DFT results

With MACE-MPA-0 (machine-learned potential), we obtain for bct Sn (space group I4/mmm) (started as Immm) an energy relative to the β-Sn phase of 33.41 meV per atom.

Calculations on filled skutterudite EuFe4Sb12 with PBE+U yield an a-axis lattice constant of 9.209 angstrom. Experimentally, it has a = 9.17 Å (polycrystal, powder X-ray diffraction).